Computed values

r²SCAN predicts that Li2PtTeSe5 [P-1] (no spin) has a calculated band gap of 0.0 eV.
r²SCAN+rVV10 predicts that CuGa2RhS5 [Pm] has a calculated band gap of 1.0 eV.
HSE predicts that MgSc2ON2 [P21/m] has a calculated band gap of 2.4 eV.
HSE predicts that KMn4GaSe2 [P4/mmm] has a calculated band gap of 0.6 eV.
HSE predicts that ordered Ge0.5Si0.5 [Pmma] has a calculated band gap of 0.9 eV. When Ge0.5Si0.5 (alloy, amorphous) is measured, the optical gap is 1.45 eV (film, hydrogenated a-Si,Ge:H, about 50 at.% Ge, glow discharge, Tauc plot).
HSE gives ordered Ge0.5Si0.5H [P213] a calculated band gap of 3.7 eV.
HSE gives La2YB3N6 [P-1] a calculated band gap of 3.3 eV.
HSE predicts that PbBi2MgO8 [P-1] has a calculated band gap of 1.0 eV.
HSE predicts that Mn2SiTe4 [Pccm] has a calculated band gap of 1.4 eV.
r²SCAN gives K4LiSn2N3 [P212121] a calculated band gap of 0.3 eV.
HSE predicts that Sr4PbO6 [R-3c] has a calculated band gap of 3.5 eV.
r²SCAN+U predicts that Sr3Ni2O6 [R-3c] has a calculated band gap of 1.7 eV.
r²SCAN+rVV10 predicts that Zn2OTe [P1] has a calculated band gap of 0.4 eV.
HSE predicts that Mn2SiO4 [I-42d] has a calculated band gap of 3.9 eV.
r²SCAN gives YMn2Fe2Al8 [Fmmm] a calculated band gap of 0.0 eV.
r²SCAN predicts that Cu4ZrO4 [P1] has a calculated band gap of 0.0 eV.
r²SCAN predicts that lanthanum dialuminide [P42/mmc] has a calculated band gap of 0.0 eV. Experiment gives LaAl2 (Fd-3m) a band gap of 0 eV (a metal, no gap).
r²SCAN gives Ba2LuO5 [P2/c] a calculated band gap of 0.1 eV.
r²SCAN gives SrCO3 [P-62m] a calculated band gap of 4.6 eV.
r²SCAN predicts that Ca3TiOS4 [Cm] has a calculated band gap of 0.0 eV.
HSE predicts that Ca2Fe2TaN5 [C2] has a calculated band gap of 2.3 eV.
r²SCAN+rVV10 gives TeO3 [R-3c] a calculated band gap of 2.0 eV. Experiment gives it a band gap of 3.25 eV (VF3-type rhombohedral (phase I, beta-TeO3), powder).
r²SCAN predicts that ScIn3O6 [P-1] has a calculated band gap of 2.3 eV.
optB86b-vdW gives As2TeS2 [C2/c] a calculated band gap of 0.1 eV.